Calculated properties

Crystal; Symmetry; System; observed; Theory; Remark; Result
maslovite (BiPtTe); -; -; -; DFT (r2SCAN); -; "hyperbolic window width ΔE 0.00 eV; CIE 1976 a,b chroma 4; L* 78; CIELAB a* 2; CIELAB yellow-blue coordinate b* -3; lowest plasma energy ħω_p over all polarisations 3.85 eV"
Sr4Pd5Zn3; Pm; (100) surface plane; -; DFT (r2SCAN); -; surface energy σ 0.85 J/m²
Ga2GeTe; I-42d; -; -; DFT (r2SCAN); -; LTC in the direction of easiest heat flow at room temperature from the phonon Boltzmann equation at the r2SCAN level 10.12 W/(m K)
Ga2GeSe; I-42d; (112) surface plane; -; DFT (r2SCAN); -; surface energy σ 0.76 J/m²
spinel CdFe2O4; Fd-3m; -; band gap 2.3 eV (n-type electrode); PBEsol+DMFT at 600 K with no U on the anions; -; "optical absorption edge of the insulator at α = 5 μm⁻¹ from dynamical mean-field theory 2.7 eV; α(633 nm) from DMFT 1.1 per μm; reflectance at a wavelength of 633 nm from dynamical mean-field theory 14 %; PM-state gap in the DMFT optical-response calculation 1.3 eV; DMFT-calculated solar absorptivity of the insulator at a film thickness of 200 nm 23 %"
Ba2In2O5; Ima2; -; -; HSE06 with spin-orbit coupling where it matters, at 300 K; -; electron density-of-states effective mass (HSE06) 0.29 m0
Zr3ZnN; Cmcm; -; -; Meep, on r²SCAN; -; "wire-grid extinction ratio (ER) at λ = 365 nm 25.6 dB; transmittance of the wire-grid polariser at a wavelength of 365 nm 65 %"
gamma-Cu3SbS3; -; -; -; an optimally tuned hybrid (PBE-based, with a spin-orbit correction); -; excess of the minimum direct energy gap over Eg as predicted by the optimally tuned hybrid 0.16 eV
Pt3Ag5; R-3m; -; -; the bands' velocities (r²SCAN, with PBEsol's spin-orbit correction); -; plasma frequency ωp (r²SCAN, with any spin-orbit correction) 4.92 eV
Ge(TeO3)2; P21/c; -; -; HSEsol; -; magnetic moment per atom 0.00 Bohr magnetons per atom
Mg2RuH6; Fm-3m; -; -; DFT (r2SCAN); -; calculated Kane energy at the minimum direct band gap 0.00 eV
chalcopyrite MgGeP2; -; -; -; derived from AMSET without the carriers' screening of phonons (r²SCAN's bands fitted to HSE06's, with spin-orbit coupling), and from the phonons' Boltzmann equation (r²SCAN); -; dimensionless figure of merit at 900 K, optimized over hole concentration, with the phonon thermal conductivity scaled from 300 K 0.252
Nb2Pd3Se8; Pbam; -; -; derived from AMSET without the carriers' screening of phonons (r²SCAN's bands fitted to HSE06's, with spin-orbit coupling), and from the phonons' Boltzmann equation (r²SCAN+rVV10); -; dimensionless figure of merit at 600 K, optimized over hole concentration, with the phonon thermal conductivity scaled from 300 K 0.234
Cu2BeGeTe4; I-42m; -; -; DFT (r2SCAN); -; magnetic moment per atom 0.00 Bohr magnetons per atom
As2S5; Fdd2; (011) surface plane; -; DFT (r2SCAN); -; surface energy σ 0.15 J/m²
La6UO12; R-3; -; -; DFT (r2SCAN); -; "density 6.62 g/cm³; energy relative to the most stable decomposition products -54 meV atom⁻¹; cohesive energy per atom 7.06 eV/atom"
TaRu2; I4/mmm; -; -; r²SCAN+rVV10; -; "density 14.18 g/cm³; energy relative to the most stable decomposition products 276 meV atom⁻¹; cohesive energy per atom 7.32 eV/atom; total density of states (TDOS) at EF 0.78 per eV per atom"
Heusler Co2HfSn; Fm-3m; -; volume 15.03 Å³/atom (diffraction); DFT (r2SCAN); -; V/N 15.0 Å^3/atom
BaCuScSe3; Cmcm; bands: hse06, direction: fastest, kelvin: 300, field: 100, length: 50, mass: 0.4; -; ensemble Monte Carlo (on r²SCAN's valleys corrected by HSE06, with an input set by hand); with an input chosen by hand; "peak electron drift velocity 0.83 10⁷ cm/s; electric field to reach 90% of the maximum electron drift velocity 140 kV/cm; threshold field Eth for peak electron velocity 180 kV/cm; (v_peak − vd(2E_peak))/v_peak for electrons 31 %; electron drift velocity under an applied field of 100 kV/cm 0.57 10⁷ cm/s; mean electron energy ⟨E⟩ (F = 100 kV/cm) 0.069 eV"
Mg3ZnTe4; I-42m; -; -; r²SCAN+rVV10; -; E_f -0.89 eV/atom
YTa3O9; P21/m; -; -; DFT (r2SCAN); -; r2SCAN electronic dielectric constant 4.85
Ti3Tl; I4/mmm; -; -; DFT (r2SCAN); -; "rms Fermi velocity 2.60 10⁵ m/s; Drude plasma frequency for E ∥ a 2.60 eV; b-axis plasma energy ħω_p 2.60 eV; plasma frequency ωp along c 1.65 eV"
CaCdPb; P-62m; (11-21) surface plane; -; DFT (r2SCAN); -; surface energy σ 0.65 J/m²
B2S2O9; C2; -; -; r²SCAN+rVV10; -; calculated direct gap Eg^dir 7.94 eV
CsCr2Se4; P2/m; -; -; DFT (r2SCAN); -; "G 16 GPa; tensile modulus 41 GPa"
Sr2Sn; Pnma; -; -; an independent-particle absorption spectrum (r²SCAN, shifted to HSE06's gap); -; "calculated optical absorption edge minus bandgap 0.56 eV; birefringence Δn at 589 nm 0.790; index of refraction at 589 nm 3.77"
Cd3ZnTe4; I-42m; temperature: 300; -; Boltzmann equation in the hybrid HSE06; -; "average κL at room temperature (HSE06, BTE) 5.27 W/(m K); lowest principal lattice thermal conductivity (LTC) at room temperature from an HSE06 phonon BTE calculation 4.99 W/(m K); κL,max/κL,min at room temperature (HSE06, BTE) 1.08; mean frequency-normalised phonon linewidth at room temperature from HSE06 Boltzmann transport 1.65 %; relative weight of the Wigner coherence term in κ_lat at room temperature (BTE with the HSE06 hybrid functional) 1.93 %"
Pd7InGa2; I4/mmm; -; -; r²SCAN+rVV10; -; E_f -0.52 eV/atom
In3GaN4; Cm; (010) surface plane; -; DFT (r2SCAN); -; surface energy σ 1.48 J/m²
YCoGa2; Cmmm; -; -; r²SCAN+rVV10; -; V/N 17.8 Å^3/atom
MgZnSi2P4; I-4; (103) surface; -; DFT (r2SCAN); may be polar; surface energy σ 1.04 J/m²
SrSb3O6; R-3; -; -; DFT (r2SCAN); -; magnetic moment per atom 0.00 Bohr magnetons per atom